First-principles data

HISS predicts that Ga3BN3P [P3m1] has a computed smallest direct gap of 1.974 eV.
Experiment gives bulk SiP2 (orthorhombic layered, Pnma) a smallest direct gap of 2.26 eV (polarisation-resolved reflectance contrast). rVV10 predicts that a nanosheet of o-silicon diphosphide [Pnma] (2-layer) has a computed smallest direct gap of 1.354 eV.
MS-PBEl gives Ag$_{\mathrm{Si}}$ in iron disilicide [P4/mmm] (substituted fraction x = 1/16) a density of states within about 0.4 eV of the Fermi level of 0.242 states/eV per atom.
HSE predicts that K2ThF6 [P-62m] has a computed widest gap near the Fermi level of 8.918 eV and a computed gap between filled and empty levels of 8.918 eV.
r2SCAN+SOC predicts that Pb$_{\mathrm{Ta}}$ (site 3 of 3) in Ta$_{5}$W$_{3}$ [P4/mmm] (substituted fraction x = 1/20) has a density of states within about 0.4 eV of the Fermi level of 0.832 states/eV per atom.
GGA-PBEsol predicts that Tl$_{7}$InTe$_{4}$ [P3m1] has a formation energy of -0.21 eV/atom.
PET-OMat-S (machine-learned potential) gives MgScIrNi [F-43m] a formation energy of -0.56 eV/atom.
TM gives neutral Nb$_{\mathrm{Ta}}$ (site 2 of 3) in Ta$_{6}$NbWC$_{8}$ [Immm] (32-atom supercell) a density of states within about 0.4 eV of the Fermi level of 0.343 states/eV per atom.
HSE predicts that the (100) surface of ZrPd2Cu [Pmmn] (4.6 Å film) has a density of states within about 0.2 eV of the Fermi level of 0.397 states/eV per atom.
GGA-PBEsol predicts that the (1 0 1) Nb$_{4}$AlB surface [P4/mcc] (5.8 Å thick) has a computed band gap of 0.00 eV.
r²SCAN predicts that Mg$_{\mathrm{Ti}}$ in Ti$_{2}$Mo$_{2}$Ru [I4/mmm] (substituted fraction x = 1/10) has a density of states within about 0.4 eV of the Fermi level of 0.626 states/eV per atom.
PET-OMat-S (machine-learned potential) predicts that CoAu3Cu2Sn6 [C2/m] has a volume of 21.0 Å³/atom.
PET-OMat-S (machine-learned potential) gives Sn$_{\mathrm{Y}}$ in yttrium hexaboride [Pm$\bar{3}$m] (substituted fraction x = 1/8) a substitution energy of 4.35 eV.
r²SCAN predicts that neutral Cu$_{\mathrm{Zn}}$ in NiCuZnAl [P4mm] (32-atom supercell) has a density of states within about 0.4 eV of the Fermi level of 0.347 states/eV per atom.
DFT-LDA gives Pb$_{\mathrm{Sc}}$ in AlB2-type scandium diboride (Pb doping level: 12.5%) a density of states within about 0.4 eV of the Fermi level of 0.310 states/eV per atom.
GGA-PBEsol gives the (11$\bar{2}$0) ordered NbW$_{0.5}$Mo$_{0.5}$C$_{2}$ surface [P3m1] (5.9 Å thick) a density of states within about 0.2 eV of the Fermi level of 0.645 states/eV per atom.
r2SCAN+D3(BJ) predicts that a nanosheet of yttrium(III) bromide [R$\bar{3}$] (1-layer-thick film) has a cleavage energy of 0.16 J/m2.
HSE12 predicts that YPt$_{4}$GaAl$_{2}$ [R$\bar{3}$m] has a density of states within about 0.4 eV of the Fermi level of 0.191 states/eV per atom.
GGA-PBEsol predicts that a neutral Li interstitial in In3AlN4 [Pmm2] (32-atom cell, from the pure elements) (remark: doubtful) has a formation energy of -0.15 eV.
r2SCAN+D3(BJ)-ATM gives Hg$_{\mathrm{Cd}}$ (site 2 of 2) in ordered CdGe$_{0.5}$Si$_{0.5}$P$_{2}$ [I$\bar{4}$] (substituted fraction x = 1/10) a substitution energy of 0.63 eV.
HSE predicts that the (1 0 0) Mg$_{2}$LaPd$_{2}$ surface [I4/mmm] (6.2 Å thick) (remark: doubtful) has a density of states within about 0.2 eV of the Fermi level of 0.281 states/eV per atom.
r²SCAN gives PdAu$_{4}$ [I4/m] a volume of 17.0 Å³/atom.
GGA-PBEsol predicts that Li substituting for Ge in WGe2 [I4/mmm] (1 in 18) has a density of states within about 0.4 eV of the Fermi level of 0.324 states/eV per atom.
sX-LDA gives the (11-20) surface of SrPdTe [P-6m2] (4.6 Å film) (remark: doubtful: this k-mesh is coarse for a metal) an electron affinity of 2.98 eV.
DFT-LDA gives a neutral Cd vacancy (site 3 of 4) in MgCd2ZnO4 [P3m1] (48-atom cell) (remark: doubtful: the moment doesn't fit the electron count, so bands are partly filled on this k-mesh) a net spin moment of the cell of 1.446 μB and a largest spin moment on one atom of 0.380 μB.
HSE predicts that a neutral O interstitial in In8P3As5 [R3m] (48-atom cell) has a computed widest gap near the Fermi level of 0.699 eV and a computed gap between filled and empty levels of 0.699 eV.
rVV10 predicts that Sb$_{\mathrm{W}}$ (site 1 of 3) in TaW$_{3}$S$_{5}$Se$_{3}$ [P3m1] (substituted fraction x = 1/9) has a density of states within about 0.4 eV of the Fermi level of 0.292 states/eV per atom.
PET-MAD-S 1.6+D3(BJ) (machine-learned potential) gives neutral V$_{\mathrm{Hg}}$ (site 1 of 2) in ordered Mg$_{0.5}$Hg$_{0.5}$Se [P1] (32-site supercell, all Δμ = 0 relative to the elemental phases) a formation energy of 1.81 eV.
DFT-LDA gives the (10$\bar{1}$1) Pd$_{3}$Te$_{4}$ surface [R$\bar{3}$m] (3.5 Å thick) (remark: doubtful) a work function of 5.19 eV.
GGA-PBEsol gives ordered PbSe$_{0.25}$Te$_{0.5}$S$_{0.25}$ [Cmmm] a bulk modulus of 50 GPa.
r²SCAN gives the (0 1 0) orthorhombic cobalt diselenide surface (11.4 Å thick) a work function of 5.26 eV.
GGA-PBEsol predicts that Hf2PdSi2 [Immm] (remark: without LO-TO splitting) has a highest zone-center phonon frequency of 465 cm-1.